Calculated properties

[r2SCAN meta-GGA] Hf2NbRh5 (space group Pbam): Im ε_inter at ħω = 3 eV = 19, Im ε_inter at ħω = 5 eV = 16
[r2SCAN meta-GGA] half-Heusler LiInGe: electron occupation of the 4p subshell per germanium atom = 3.3, occupied Ge 4p band center relative to the Fermi level = -3.14 eV
[r2SCAN meta-GGA] HfZrNi4 (space group F-43m): Im ε_inter at ħω = 3 eV = 17, Im ε_inter at ħω = 5 eV = 7.5
[r2SCAN+rVV10] C12H13BrO3 (space group P2_1): bulk modulus K = 14 GPa
[r2SCAN+U] RbNa2CrF6 (space group P2_1/c): average chromium spin moment with its induced spin polarisation included = 3 μ_B
[r2SCAN meta-GGA] La2Ni4GaSn3 (space group P-4m2): density = 7.93 g/cm³
[r2SCAN+rVV10] cubic perovskite CsCdBr3: formation energy = -1.48 eV atom⁻¹; vs experimental value: CsCdBr3 (P63/mmc): formation enthalpy -743 kJ/mol (powder, 298.1 K, solution calorimetry)
[r2SCAN+SOC] AuSb(PO4)2 (space group C2/m): valence-band spin splitting = 0.00 meV, k-linear spin-splitting coefficient of the valence band = 0.00 eV Å, conduction-band spin splitting = 0.00 meV, CB spin-splitting coefficient α = 0.00 eV Å
[HSE06 hybrid DFT] Co2O(CO3)2 (space group C2): calculated minimum direct band gap = 3.10 eV
[r2SCAN shifted to the HSE06 gap] Li6H4O (space group Cmcm): refractive index along the a axis at 589 nm = 1.84, refractive index n along [010] at λ = 589 nm = 1.86, n (E ∥ c, λ = 589 nm) = 1.85
[r2SCAN meta-GGA] CsCr3S3 (space group P6_3/m): calculated energy gap = 1.02 eV
[r2SCAN+rVV10] C12H34Cl2N2O2 (space group P-1): hole band mass in a direction inclined at 12° to [001] = 9.9 m_e, effective mass of holes at an angle of 16° to [111] = 26 m_e
[r2SCAN meta-GGA] HfIr3Zn2 (space group Cmmm): Im ε_inter at ħω = 0.5 eV = 27, Im ε_inter at ħω = 0.75 eV = 25, Im ε_inter at ħω = 1 eV = 23, Im ε_inter at ħω = 1.25 eV = 23, Im ε_inter at ħω = 1.5 eV = 22, Im ε_inter at ħω = 2 eV = 17
[r2SCAN meta-GGA] YbNi4Ga (space group Cmmm): mean Bader effective charge QB of Yb = 1.48 e, mean Bader effective charge QB of Ni = -0.39 e, mean Bader effective charge QB of Ga = 0.07 e
[r2SCAN meta-GGA] ZrAu6In (space group C2/m): electric field gradient Vzz at Zr = -3.22 ×10²¹ V/m², zirconium electric field gradient (EFG) asymmetry parameter = 0.53, magnitude of CQ(Zr) = 13.7 MHz, highest nuclear quadrupole resonance frequency of zirconium = 3.91 MHz, electric field gradient Vzz at In = 6.31 ×10²¹ V/m², indium electric field gradient (EFG) asymmetry parameter = 0.06
[HSE06 hybrid DFT] C9H10ClN3O (space group P-1): calculated minimum direct band gap = 4.35 eV, calculated Eg (with SOC) = 4.31 eV